Calculated properties

According to rVV10, PdSnS4 (C2/m) has a computed widest gap near the Fermi level of 0.391 eV and a computed gap between filled and empty levels of 0.391 eV.
At the HSE level, a Si_As center in H2InAsO5 (P-1) (1 in 4) shows a computed widest gap near the Fermi level of 2.412 eV, a computed gap between filled and empty levels of 2.412 eV, a net spin moment of the cell of 1 μB and a largest spin moment on one atom of 0.685 μB.
According to HSE, a Fe_Si center in α-cristobalite silicon(IV) oxide (12.5% Fe) (remark: doubtful) has a computed widest gap near the Fermi level of 2.345 eV. As measured, undoped SiO2 (quartz, P3121) has a band gap of 9.0 eV (approximate).
At the HSE level, Cs3SO4F (P-43m) shows a computed widest gap near the Fermi level of 6.227 eV and a computed gap between filled and empty levels of 6.227 eV.
According to HSE06+D3(BJ), SnHf2S3Se3 (P3m1) has a computed widest gap near the Fermi level of 0.925 eV and a computed gap between filled and empty levels of 0.925 eV.
According to HSE, a neutral Co interstitial in Rb2CoI4 (P21/m) (28-atom cell) (remark: doubtful) has a computed widest gap near the Fermi level of 0.932 eV.
At the GGA-PBEsol level, a neutral Cl_i center in ordered CsCl0.25I0.75 (Cmmm) (32-atom cell) shows a computed widest gap near the Fermi level of 3.309 eV and a computed gap between filled and empty levels of 0.489 eV.
According to HSE, PtAg3F7 (Cm) has a computed widest gap near the Fermi level of 2.792 eV and a computed gap between filled and empty levels of 2.792 eV.
At the r²SCAN level, a C_O center (site 4 of 4) in andalusite (Al2SiO5) (1 in 20) shows a computed widest gap near the Fermi level of 3.265 eV and a computed gap between filled and empty levels of 1.282 eV. Measurements on undoped Al2SiO5 (andalusite, Pnnm) find a band gap of 9.2 eV (300 K, normal-incidence specular reflectance).
According to rVV10, an O_F center in SnFBr (P21/m) (1 in 12) (remark: doubtful: it relaxed to a cell whose proportions differ from the given one's by over 8%) has a computed widest gap near the Fermi level of 1.926 eV and a computed gap between filled and empty levels of 0.000 eV.
At the HSE level, Al5Ga2As2Sb5 (R3m) shows a computed widest gap near the Fermi level of 0.966 eV and a computed gap between filled and empty levels of 0.966 eV.
According to HSEsol, a neutral Y_Co center in Co4YNaO8 (F-43m) (28-atom cell) has a computed widest gap near the Fermi level of 3.021 eV.
At the HSE level, a Se_O center (site 7 of 9) in ScLuLa4O9 (Cm) (1 in 18) shows a computed widest gap near the Fermi level of 4.135 eV and a computed gap between filled and empty levels of 4.135 eV.
At the DD-RSH-CAM level, a neutral B_i center in MgRbBO3 (P213) (24-atom cell) shows a computed widest gap near the Fermi level of 4.561 eV, a computed gap between filled and empty levels of 3.861 eV, a net spin moment of the cell of 1 μB and a largest spin moment on one atom of 0.123 μB.
According to mBJ, SnHfMn2O6 (R3) has a computed widest gap near the Fermi level of 2.910 eV and a computed gap between filled and empty levels of 2.910 eV.
According to optB86b-vdW, a Lu_Bi center (6-fold site) in β-bismuth orthoniobate (1 in 4) has a computed widest gap near the Fermi level of 2.714 eV and a computed gap between filled and empty levels of 2.714 eV. Experimentally, undoped BiNbO4 (P-1) has a band gap of 3.36 eV (powder, diffuse reflectance).